| Formula | Symmetry | System | expt. | Method | Computed direct gap E_g,dir [eV] |
|---|---|---|---|---|---|
| Ge3Si5 | Cmm2, No. 35 | - | - | optB88-vdW | 0.558 |
| HfSnO4 | P-4m2 | - | - | HSE06+D3(BJ) | 3.633 |
| MgO | Fm-3m | +1% uniaxial strain along [111] | unstrained MgO (Fm-3m): band gap 7.6 eV | HSE06@PBE | 6.412 |
| In2PO5 | P-1 | - | - | HSE06@PBE | 3.571 |
| BaCuSF | P4/nmm | - | band gap 3.2 eV (298 K, bulk sample, undoped) | WC | 1.690 |
| BiSbS3 | - | sheet, +1.6% biaxial strain in its plane | - | DFT (PBE) | 1.207 |
| GeO6SnZn2 | R3, No. 146 | (10-10) plane strained biaxially by +0.75% | - | DFT (PBEsol) | 1.315 |
| HfSe4Zr | - | 2D form, +0.8% in-plane biaxial strain | - | DFT (PBE) | 0.622 |
| B1 ClRb | - | 1.5 GPa | ClRb (Fm-3m) at ambient pressure: band gap 8.5 eV | GW (G₀W₀@LDA) | 7.943 |
| Zn3P2O8 | C2/c | +2.4% uniaxial strain along [001] | - | HSE06@PBE | 5.282 |
| InO3Sc | P63/mmc, No. 194 | (0001) plane strained biaxially by +1%, remaining dimensions unchanged | - | DFT (PBEsol) | 2.223 |
| MoO3-II | P21/m, No. 11 | - | MoO3 (orthorhombic alpha-MoO3, Pnma): smallest direct gap 3.2 eV (nanostructure, diffuse reflectance spectroscopy) | PBE+D2 | 2.639 |
| ZrMoO5 | Pm | - | - | GW (G₀W₀@PBE) | 2.396 |
| Ga3AlSb4 | Cm | -1.2% biaxial strain in the (001) plane | - | r2SCAN meta-GGA | 0.594 |
| ZnAl2ZrN4 | Pm | - | - | HSE06@PBE | 3.828 |
| CdMgO4Zn2 | P3m1, No. 156 | (0001) plane strained biaxially by +1.5%, remaining dimensions unchanged | - | DFT (PBEsol) | 0.405 |
| O4SiTi | Pmma, No. 51 | - | - | HSEsol | 4.912 |
| AlAsIn3P3 | P3m1, No. 156 | uniaxial [0001] strain of +0.75% | - | HSE06 hybrid DFT | 1.332 |
| N2O3Zr3 | Cmcm, No. 63 | uniaxial [001] strain of +1% | - | DFT (PBEsol) | 2.888 |
| AlN | Fm-3m, No. 225 | - | AlN (F-43m): smallest direct gap 5.93 eV (film, spectroscopic ellipsometry) | r2SCAN+SOC | 6.380 |
| La2LuO6Sc | Pm, No. 6 | in the La2LuYO6 lattice | - | DFT (PBE) | 4.034 |
| Al3As6Ga2In | Cm, No. 8 | (001) plane strained biaxially by -1.5% | - | r2SCAN meta-GGA | 1.109 |
| WMoSe4 | Pmmn | -4.5% uniaxial strain along [001], other dimensions held | unstrained WMoSe4 (alloy, P63/mmc): smallest direct gap 1.56 eV (optical absorption at room temperature) | GFN1-xTB (tight binding) | 1.210 |
| AlInN2 | Cm, No. 8 | uniaxial [010] strain of +2.4% | Al0.5In0.5N (alloy, wurtzite, P63mc): optical gap 2.56 eV (film, sputtered on sapphire, degenerate n-type 10^20-10^21 cm-3, Burstein-Moss shifted) | HSE06@PBE | 2.217 |